Ti2CN (P4/mmm, #123), [100] axis strained by +1.6%, remaining dimensions unchanged by PET-MAD-S 1.6 (machine-learned potential) (remark: without LO-TO splitting) => highest optical phonon frequency at Γ 573 cm-1
K2TaNbO6 (P4/mmm) by PBE (remark: without LO-TO splitting) => highest optical phonon frequency at Γ 786 cm-1
KBr (F-43m, #216) by PBEsol (remark: without LO-TO splitting) => highest optical phonon frequency at Γ 122 cm-1 [lab value: KBr (Fm-3m): highest zone-centre phonon = 115 cm⁻¹ (film, far-infrared transmission)]
ordered RuGe0.5Si0.5 (P4/mmm, #123) by r2SCAN (remark: without LO-TO splitting) => highest optical phonon frequency at Γ 278 cm-1
ordered ZrS0.5Se1.5 (P-3m1, #164) by PBE+D3(BJ) (remark: without LO-TO splitting) => highest optical phonon frequency at Γ 320 cm-1
ceria (CeO2) (Fm-3m) by PBEsol (remark: without LO-TO splitting) => highest optical phonon frequency at Γ 434 cm-1 [lab value: highest zone-centre phonon = 465 cm⁻¹ (fluorite)]
tetragonal perovskite PbVO3 by PBEsol (remark: without LO-TO splitting) => highest optical phonon frequency at Γ 823 cm-1 [lab value: highest zone-centre phonon = 874 cm⁻¹ (single crystal, polarized Raman at room temperature)]
Hf3VO8 (Amm2, #38) by MACE-MPA-0 (machine-learned potential) (remark: without LO-TO splitting) => highest optical phonon frequency at Γ 697 cm-1
InN (F-43m), -2% uniaxial strain along [111] by LDA (remark: without LO-TO splitting) => highest optical phonon frequency at Γ 477 cm-1 [lab value: InN (F-43m): highest zone-centre phonon = 457 cm⁻¹ (film, Raman scattering)]
ZrTiO4 (I-4m2), -1.5% uniaxial strain along [001] by rigid-ion Morse (force field) (remark: without LO-TO splitting) => highest optical phonon frequency at Γ 936 cm-1 [lab value: unstrained ZrTiO4 (zirconium titanate, Zr/Ti disordered, Pbcn): highest zone-centre phonon = 790 cm⁻¹ (powder, Raman spectroscopy)]
MgZn2O3 (P-3m1, #164), +4.5% (0001) biaxial strain by PBEsol (remark: without LO-TO splitting) => highest optical phonon frequency at Γ 516 cm-1
cubic perovskite CsHgCl3, uniaxially strained by -1.5% along [110] by PBEsol+D3 (remark: without LO-TO splitting) => highest optical phonon frequency at Γ 250 cm-1
Be2MnCo (Fm-3m) by LDA (remark: doubtful; without LO-TO splitting) => highest optical phonon frequency at Γ 590 cm-1
vacancy-ordered double perovskite Cs2TeCl6, under 2 GPa pressure by PBEsol (remark: without LO-TO splitting) => highest optical phonon frequency at Γ 292 cm-1 [lab value: Cs2TeCl6 (Fm-3m) at ambient pressure: highest zone-centre phonon = 289 cm⁻¹ (single crystal, Raman)]
Al4PAs2Sb (Pm, #6), -2.25% (010) biaxial strain by PET-OMAD-S (machine-learned potential) (remark: without LO-TO splitting) => highest optical phonon frequency at Γ 429 cm-1
rock-salt AgCl (Fm-3m) by PBEsol (remark: without LO-TO splitting) => highest optical phonon frequency at Γ 118 cm-1 [lab value: highest zone-centre phonon = 105 cm⁻¹ (290 K, far-infrared reflection)]
CdHgSTe (R3m, #160), -1.5% (0001) biaxial strain by PBE (remark: without LO-TO splitting) => highest optical phonon frequency at Γ 242 cm-1
fluorite-type CoSi2, -2% (001) biaxial strain by vdW-DF (remark: without LO-TO splitting) => highest optical phonon frequency at Γ 319 cm-1
hcp Ag by LDA (remark: without LO-TO splitting) => highest optical phonon frequency at Γ 188 cm-1
BN (P63/mmc, #194), -1% (0001) biaxial strain by rVV10 (remark: without LO-TO splitting) => highest optical phonon frequency at Γ 1386 cm-1 [lab value: unstrained BN (hexagonal, AA' stacking, P63/mmc): highest zone-centre phonon = 1367 cm⁻¹ (infrared spectroscopy)]
cubic perovskite KTaO3, +1.6% (111) biaxial strain by MACE-MPA-0 (machine-learned potential) (remark: without LO-TO splitting) => highest optical phonon frequency at Γ 473 cm-1 [lab value: unstrained KTaO3 (cubic perovskite, Pm-3m): highest zone-centre phonon = 838 cm⁻¹ (232 K, infrared reflectance)]
cubic AlP, -0.8% (001) biaxial strain by PBE+D3(BJ) (remark: without LO-TO splitting) => highest optical phonon frequency at Γ 453 cm-1 [lab value: unstrained AlP (zincblende, F-43m): zone-centre TO phonon = 439.4 cm⁻¹ (single crystal)]
Mn2Co5Pt3 (P3m1) by PET-OMat-S (machine-learned potential) (remark: without LO-TO splitting) => highest optical phonon frequency at Γ 276 cm-1
NiCdZn2O4 (Amm2, #38) by PET-OMat-S (machine-learned potential) (remark: without LO-TO splitting) => highest optical phonon frequency at Γ 547 cm-1